[r2SCAN+rVV10] KLiZnCl4 (P21/m, #11): VB1–VB2 splitting = 0.19 eV
[r2SCAN shifted to the HSE06 gap] low-cristobalite aluminium phosphate (C2221, #20): n∞ = 1.46, clamped-ion dielectric permittivity ε(∞) = 2.13, RI at 589 nm = 1.47, birefringence Δn at long wavelengths = 0.006, optical birefringence at 589 nm = 0.006, Abbe value = 90; vs expt.: AlPO4 (P3221): electronic permittivity = 2.32 (in the basal plane, optical value quoted from Weber's handbook); AlPO4 (berlinite, P3121): refractive index = 1.524 (mean of ordinary and extraordinary indices, wavelength not clearly stated)
[r²SCAN] In2Ga2Sn (P4/mbm, #127): enthalpy of formation = 0.11 eV atom⁻¹
[r²SCAN] Sc3Zr5 (Cmmm, #65): enthalpy of formation = 0.06 eV atom⁻¹
[HSE] Eu2P3N7 (P-421m, #113): computed VBM–CBM gap = 1.88 eV
[r²SCAN] Zr5Rh3 (P63/mcm, #193): real part ε1 of the complex permittivity for 633 nm light = -4.0, imaginary part of the dielectric function at 633 nm = 25
[r²SCAN] Ta5Mo4Co (P4/mmm): PDOS(EF) of tantalum 5d orbitals per eV per atom of Ta = 0.50, PDOS(EF) of molybdenum 4d orbitals per eV per atom of Mo = 0.65, PDOS(EF) of cobalt 3d orbitals per eV per atom of Co = 0.43
[r2SCAN+rVV10] C18H22Br4Hg2S2 (P-1): computed VBM–CBM gap = 3.15 eV
[r²SCAN] LaO(O2) (Cmcm, #63): CBM effective mass = 4.50 m0
[r²SCAN] Ti5Sn2 (C2/m, #12): atomic volume = 18.2 A^3/atom
[r2SCAN+rVV10 shifted to the HSE06 gap] PdSCl4 (C2/c, #15): computed energy difference ΔE (absorption onset minus band gap) = 0.06 eV, direct absorption onset at α = 10 μm⁻¹ = 4.65 eV, α_dir(589 nm) = 6.2 per μm, photovoltaic efficiency limit of a 0.5 μm film from direct optical transitions = 25.7 %
[r²SCAN] Ca2Pd2AgAu5 (P4/mbm, #127): ⟨q_Bader⟩(Ca) = 1.44 e, ⟨q_Bader⟩(Pd) = -0.34 e, ⟨q_Bader⟩(Ag) = 0.11 e, ⟨q_Bader⟩(Au) = -0.46 e